Simulation summary

[r2SCAN meta-GGA] YScSe2 (R-3m), no spin: E_form = -1.90 eV/atom
[r2SCAN meta-GGA] manganese molybdenum nitride (MnMoN2) (Pbcm, No. 57): E_form = -0.64 eV/atom
[r2SCAN meta-GGA] thallium silver fluoride (TlAgF6) (P-1, No. 2): E_form = -1.54 eV/atom
[HSE06 hybrid DFT] yavapaiite-type BaHfP2O8: E_form = -3.00 eV/atom
[r2SCAN+rVV10] cadmium gallium antimonide (Cd3GaSb3) (Pca21, No. 29): E_form = -0.06 eV/atom
[r2SCAN+rVV10] nickel pyrovanadate (P-31m, No. 162): E_form = -2.11 eV/atom
[PBE0] LiFeF4 (Cmmm): E_form = -2.80 eV/atom
[r2SCAN+U] barium iron oxide (BaFeO3) (P63/mmc, No. 194): E_form = -2.18 eV/atom
[r2SCAN+rVV10] Ta3N2S2 (P63/mmc, No. 194): E_form = -1.21 eV/atom
[r2SCAN+U] barium cobalt manganese oxide (Ba2CoMnO6) (Cmc21, No. 36): E_form = -2.20 eV/atom
[r2SCAN meta-GGA] lithium protactinium nitride (LiPaN2) (I41/amd, No. 141): E_form = -1.61 eV/atom
[r2SCAN meta-GGA] intermetallic Mn4CdZn2Al (I4/mmm, No. 139): E_form = -0.06 eV/atom
[DFT (PBE)] Pr3SbTe3 (R3c, No. 161): E_form = -1.39 eV/atom
[r2SCAN meta-GGA] K5Fe2P4 (I222): E_form = -0.41 eV/atom
[BEEF-vdW] ThCr2Si2-type BaPd2As2 (I4/mmm): E_form = -0.73 eV/atom
[r2SCAN meta-GGA] rhenium nitride (Re2N) (P63/mmc, No. 194): E_form = -0.04 eV/atom [experiment: Re2N (phase not stated): formation enthalpy = 4.1 kJ/mol, or 0.014 eV/atom (298 K)]
[r2SCAN meta-GGA] PtSbTe (P213, No. 198): E_form = -0.43 eV/atom
[r2SCAN meta-GGA] scandium cobalt nickel carbide (Sc3Co2NiC3) (Cccm, No. 66): E_form = -0.41 eV/atom
[r2SCAN+U+rVV10] manganese(IV) oxyhydroxide (Cm, No. 8): E_form = -1.44 eV/atom
[r2SCAN meta-GGA] lead rhenium oxide (PbRe2O6) (P4/mmm, No. 123): E_form = -1.57 eV/atom
[r2SCAN meta-GGA] SrLaMgAg (F-43m): E_form = -0.10 eV/atom
[r2SCAN+D4] GaSe4Cl3 (P1, No. 1): E_form = -0.65 eV/atom
[r2SCAN+rVV10] potassium sodium platinum arsenide (K3NaPt2As4) (Pc, No. 7): E_form = -0.57 eV/atom
[r2SCAN meta-GGA] intermetallic V6RuOs (Pm-3, No. 200): E_form = -0.34 eV/atom
[r2SCAN meta-GGA] Cu2ZnSiS4 (Pmn21): E_form = -0.68 eV/atom
[r2SCAN+U] MgV2O6 (C2): E_form = -2.47 eV/atom [experiment: MgV2O6 (C2/m): formation enthalpy = -526.19 kcal/mol (298 K)]
[r2SCAN+U] manganese vanadium chloride (MnVCl6) (C2, No. 5): E_form = -1.37 eV/atom
[DFT (PBE)] C15 Mn2Zr (Fd-3m, No. 227): E_form = -0.17 eV/atom [experiment: Mn2Zr (P63/mmc): formation enthalpy = -74.1 kJ/mol (powder, high-temperature direct synthesis calorimetry)]
[r2SCAN+rVV10] cesium gold fluoride (Cs3AuF6) (I4/m, No. 87): E_form = -2.34 eV/atom
[DFT (PBE)] Ti2Al5Si (P4/mmm): E_form = -0.40 eV/atom
[r2SCAN+U] potassium manganese oxide (KMn3O4) (I-4, No. 82): E_form = -1.83 eV/atom
[r2SCAN meta-GGA] neodymium silver telluride (NdAgTe2) (P-3m1, No. 164): E_form = -1.09 eV/atom